ordered Pt2Ge0.5Si0.5 in C2/m, #12 was studied in DFT (PBEsol), where its formation energy equals -0.57 eV per atom. Within DFT (PBE), Ag5CuSn2 in Pmm2, #25 (-1.5% equibiaxial strain in (001)) is found to have a density of states within about 0.2 eV of the Fermi level of 0.279 states/eV per atom. CSiO4 in P-3m1, #164 was studied in PBE0, where its calculated smallest direct gap equals 4.145 eV. cristobalite-type BPO4 was studied in DFT (r2SCAN), where its formation energy equals -2.48 eV per atom. MgZnSSe in P3m1 was studied in DFT (r2SCAN), where its formation energy equals -1.18 eV per atom. LaAgTi2O6 in P4/mmm was studied in DFT (PBEsol), where its calculated smallest direct gap equals 2.085 eV. Within DFT (PBE), ordered Hf0.25Ti0.75O2 in Imm2, #44 is found to have a density of 5.568 g/cm³, a mean distance to the nearest neighbour of 1.972 Å, a lattice constant a of 6.649 Å, a lattice constant b of 6.657 Å and a lattice constant c of 12.13 Å. Within DFT (PBEsol), Na3Cl2Br in P-6m2, #187 is found to have a formation energy of -1.75 eV per atom. Within DFT (PBE), MoC in F-43m, #216 is found to have a density of 6.962 g/cm³, a mean distance to the nearest neighbour of 2.030 Å, a lattice constant a of 4.688 Å and a mean distance from the Mo site to its 4 nearest neighbours of 2.030 Å. In the lab, MoC (hexagonal) shows a density of 9.06 g/cm³. LaPb2TaO6 in R-3, #148 (+3.6% shear, axes [11-20] and [0001]) was studied in DFT (PBE), where its mean distance to the nearest neighbour equals 2.164 Å, its shortest distance from Ta to its first shell of neighbours equals 2.007 Å and its longest distance from Ta to its first shell of neighbours equals 2.031 Å. epsilon-CoSi was studied in DFT (PBE), where its volume equals 10.9 Å³ per atom. Within DFT (PBEsol), Ti2PtAl5 in P2 (on the lattice of Ti2NiAl5) is found to have a mean distance to the nearest neighbour of 2.691 Å and a mean distance from the Pt site to its 12 nearest neighbours of 2.760 Å. W3MoO12 in P4mm (at 4 GPa) was studied in DFT (PBEsol), where its volume equals 13.6 Å³ per atom. orthorhombic NiGe (+1.12% shear, axes [001] and [010]) was studied in DFT (PBE), where its energy relative to the unstrained cell equals 0.395 meV/atom and its shear stress equals 0.811 GPa. InTe in P6_3/mmc, #194 was studied in r2SCAN+D3(BJ), where its volume equals 36.1 Å³ per atom. Measurements on InTe (Fm-3m) find a volume of 29.22 Å³/atom (diffraction). Al3PAsSb in Cm was studied in SevenNet-0 (machine-learned potential), where its lowest optical phonon at the zone centre (negative if imaginary) equals 81.29 cm⁻¹. Se3Cl2 in P21/c (+2.4% uniaxial strain along [100], other dimensions held) was studied in SCAN, where its mean electron effective mass equals 0.97 electron masses. TiWO5 in Pm, #6 was studied in DFT (PBE), where its mean distance from the Ti site to its 5 nearest neighbours equals 1.952 Å. Within PET-OMAD-S+D3(BJ) (machine-learned potential), PbSnO2 in P4/nmm, #129 (+0.8% equibiaxial strain in (001)) is found to have an energy relative to the unstrained cell of 1.064 meV/atom and a mean in-plane stress, positive in tension of 1.208 GPa. Within PET-OMAD-S+D3(BJ) (machine-learned potential), ordered GaP0.6As0.4 in Imm2, #44 is found to have a lowest optical phonon at the zone centre (negative if imaginary) of 61.20 cm⁻¹. KYPt2As2 in Pmm2, #25 (cell parameters taken from KYPt2Sb2) was studied in DFT (PBE), where its density of states within about 0.2 eV of the Fermi level equals 0.514 states/eV per atom. Cd2ZnS3 in Imm2 was studied in DFT (PBE), where its mean electron effective mass equals 0.13 electron masses. ordered Mo0.5W0.5STe in P-6m2, #187 was studied in PBE+D3(BJ), where its volume equals 20.4 Å³ per atom. infinite-layer CaFeO2 in P4/mmm, #123 was studied in DFT (r2SCAN), where its volume equals 11.9 Å³ per atom. In the lab, it shows a volume of 12.69 Å³/atom (diffraction).